First-principles data

DFT-r2SCAN predicts that Na2HgGeTeSSe2 (P1) has a Hill shear modulus of 10.08 GPa, an E_VRH of 26.83 GPa, a Voigt-Reuss-Hill Poisson ratio ν_VRH of 0.331, a speed of sound (longitudinal, polycrystalline) of 2.874 km s⁻¹ and a vt (polycrystal) of 1.444 km s⁻¹.

PET-MAD-S 1.6 (machine-learned potential) gives Y2GaTe (R-3m) a Hill shear modulus of 22.22 GPa, an E_VRH of 59.11 GPa, an elastic stiffness constant C11 of 81.22 GPa, an elastic stiffness constant C12 of 42.29 GPa, an elastic stiffness constant C13 of 45.08 GPa and an elastic stiffness constant C33 of 97.51 GPa.

PET-OMat-S (machine-learned potential) predicts that RbNaCdS2 (I-4m2) has a Hill shear modulus of 6.54 GPa, an E_VRH of 17.77 GPa, an elastic stiffness constant C11 of 53.84 GPa, an elastic stiffness constant C12 of 9.61 GPa, an elastic stiffness constant C13 of 7.84 GPa and an elastic stiffness constant C33 of 34.60 GPa.

MACE-MPA-0 (machine-learned potential) gives HfPtZn2 (Fm-3m) a Hill shear modulus of 32.33 GPa, an E_VRH of 90.04 GPa and a Voigt-Reuss-Hill Poisson ratio ν_VRH of 0.393.

PET-OMAD-S (machine-learned potential) gives PbPtWO6 (P312) a Hill shear modulus of 36.54 GPa, an E_VRH of 97.94 GPa, an elastic stiffness constant C11 of 184.4 GPa, an elastic stiffness constant C12 of 101.4 GPa, an elastic stiffness constant C13 of 75.57 GPa and an elastic stiffness constant C33 of 104.2 GPa.

SevenNet-l3i5 (machine-learned potential) gives SnCSi (Imm2) a Hill shear modulus of 42.44 GPa, an E_VRH of 112.1 GPa, a Voigt-Reuss-Hill Poisson ratio ν_VRH of 0.321, a Vickers hardness predicted by an empirical model of 6.408 GPa, a speed of sound (longitudinal, polycrystalline) of 5.619 km s⁻¹ and a vt (polycrystal) of 2.886 km s⁻¹.

DFT (LDA) gives TlAlPAs (R3m) a Hill shear modulus of 33.61 GPa, an E_VRH of 86.59 GPa, an elastic stiffness constant C11 of 121.4 GPa, an elastic stiffness constant C12 of 46.57 GPa and an elastic stiffness constant C13 of 37.55 GPa.

DFT-r2SCAN predicts that BaAl2Te4 (I422) has a Hill shear modulus of 15.24 GPa, an E_VRH of 37.83 GPa, an elastic stiffness constant C11 of 35.75 GPa, an elastic stiffness constant C12 of 16.13 GPa and an elastic stiffness constant C13 of 14.58 GPa.

GFN1-xTB (tight binding) gives ordered Sn0.6Ge0.4 (Imm2) a Hill shear modulus of 18.39 GPa, an E_VRH of 50.34 GPa, a Voigt-Reuss-Hill Poisson ratio ν_VRH of 0.369, a Vickers hardness predicted by an empirical model of 2.776 GPa, a speed of sound (longitudinal, polycrystalline) of 3.954 km s⁻¹ and a vt (polycrystal) of 1.802 km s⁻¹.

DFT-r2SCAN predicts that AlGa3N4 (P-43m) has a Hill shear modulus of 113.9 GPa, an E_VRH of 286.6 GPa, a Γ-point frequency of the computational cell's topmost phonon branch of 711.5 cm⁻¹, a mixing enthalpy with respect to F-43m GaN and F-43m AlN of 1.003 meV/atom, a Voigt-Reuss-Hill Poisson ratio ν_VRH of 0.258 and a Vickers hardness predicted by an empirical model of 17.20 GPa.

PET-MAD-S 1.6 (machine-learned potential) gives RuCu2Al3 (P-3m1) a Hill shear modulus of 69.94 GPa, an E_VRH of 180.5 GPa, an elastic stiffness constant C11 of 272.6 GPa, an elastic stiffness constant C12 of 97.31 GPa, an elastic stiffness constant C13 of 65.65 GPa and an elastic stiffness constant C33 of 289.9 GPa.

In the lab, As (R-3m) shows a Young's modulus of 75.8 GPa, a C11 of 130.2 GPa (single crystal, ultrasonic pulse echo), a C12 of 19.7 GPa (α-As), a C13 of 62.3 GPa (α-As) and a C33 of 58.7 GPa (trigonal, single crystal, 298 K). PET-OMAD-S (machine-learned potential) gives gray As a Hill shear modulus of 36.22 GPa, an E_VRH of 88.46 GPa, an elastic stiffness constant C11 of 120.7 GPa, an elastic stiffness constant C12 of 45.92 GPa, an elastic stiffness constant C13 of 30.20 GPa and an elastic stiffness constant C33 of 58.82 GPa.

MACE-MPA-0 (machine-learned potential) gives SrTa2Si2C (P4/mmm) a Hill shear modulus of 66.01 GPa, an E_VRH of 168.9 GPa, an elastic stiffness constant C11 of 276.0 GPa, an elastic stiffness constant C12 of 88.47 GPa, an elastic stiffness constant C13 of 72.29 GPa and an elastic stiffness constant C33 of 166.5 GPa.

DFT-PBEsol gives Na2Ca2AsP (P-4m2) a Hill shear modulus of 23.47 GPa, an E_VRH of 58.24 GPa, an elastic stiffness constant C11 of 67.75 GPa, an elastic stiffness constant C12 of 25.50 GPa, an elastic stiffness constant C13 of 19.12 GPa and an elastic stiffness constant C33 of 74.23 GPa.

PET-OMat-S (machine-learned potential) predicts that SrLaYAg (P4mm) has a Hill shear modulus of 12.70 GPa, an E_VRH of 32.58 GPa, an elastic stiffness constant C11 of 43.58 GPa, an elastic stiffness constant C12 of 9.96 GPa, an elastic stiffness constant C13 of 21.84 GPa and an elastic stiffness constant C33 of 30.97 GPa.

HSE06+D3(BJ) gives N2IBrCl2 (P-1) a Hill shear modulus of 3.44 GPa, an E_VRH of 8.66 GPa, a mixing enthalpy with respect to P-1 NBrCl and P-1 NICl of 1.207 meV/atom and a Voigt-Reuss-Hill Poisson ratio ν_VRH of 0.261.

PET-OMat-S (machine-learned potential) gives PtCuAl2 (I4/mmm) (remark: doubtful: it relaxed to a cell whose proportions differ from the given one's by over 8%) a Hill shear modulus of 39.28 GPa, an E_VRH of 108.8 GPa, an elastic stiffness constant C11 of 237.2 GPa, an elastic stiffness constant C12 of 89.90 GPa, an elastic stiffness constant C13 of 149.5 GPa and an elastic stiffness constant C33 of 163.6 GPa.

PET-OMat-S (machine-learned potential) gives HfZr2TaN4 (P2/m) a Hill shear modulus of 119.8 GPa, an E_VRH of 312.0 GPa, a Voigt-Reuss-Hill Poisson ratio ν_VRH of 0.302, a speed of sound (longitudinal, polycrystalline) of 6.295 km s⁻¹, a vt (polycrystal) of 3.351 km s⁻¹ and a θD^el of 492.0 K.

DFT-PBEsol gives ordered Hg0.5Zn0.5Se (Pmc2_1) a Hill shear modulus of 19.30 GPa, an E_VRH of 51.97 GPa, a Voigt-Reuss-Hill Poisson ratio ν_VRH of 0.347, a speed of sound (longitudinal, polycrystalline) of 3.445 km s⁻¹, a vt (polycrystal) of 1.669 km s⁻¹ and a θD^el of 189.9 K.

DFT-PBEsol gives BaMgAsCl (P4/nmm) a Hill shear modulus of 21.40 GPa, an E_VRH of 53.96 GPa, an elastic stiffness constant C11 of 73.84 GPa, an elastic stiffness constant C12 of 21.40 GPa and an elastic stiffness constant C13 of 24.82 GPa.

PET-OMAD-S (machine-learned potential) predicts that LaPt3B (P4mm) has a Hill shear modulus of 49.53 GPa, an E_VRH of 135.4 GPa, an elastic stiffness constant C11 of 217.3 GPa, an elastic stiffness constant C12 of 161.8 GPa, an elastic stiffness constant C13 of 134.0 GPa and an elastic stiffness constant C33 of 236.6 GPa.

PET-MAD-S 1.6 (machine-learned potential) gives NbRuGe (P-6m2) a Hill shear modulus of 62.22 GPa, an E_VRH of 168.2 GPa, an elastic stiffness constant C11 of 315.4 GPa, an elastic stiffness constant C12 of 202.2 GPa, an elastic stiffness constant C13 of 91.89 GPa and an elastic stiffness constant C33 of 319.1 GPa.

In the lab, RuSb2 (Pnnm) shows a Debye temperature of 359 K (single crystal, calorimetric, specific heat). DFT-PBEsol gives marcasite-type RuSb2 a Hill shear modulus of 83.36 GPa, an E_VRH of 206.5 GPa, a Voigt-Reuss-Hill Poisson ratio ν_VRH of 0.239, a speed of sound (longitudinal, polycrystalline) of 5.171 km s⁻¹, a vt (polycrystal) of 3.030 km s⁻¹ and a θD^el of 362.5 K.

DFT-PBEsol gives Rb6OPo2 (P-3m1) a Hill shear modulus of 8.56 GPa, an E_VRH of 21.45 GPa, an elastic stiffness constant C11 of 28.04 GPa, an elastic stiffness constant C12 of 7.38 GPa and an elastic stiffness constant C13 of 8.91 GPa.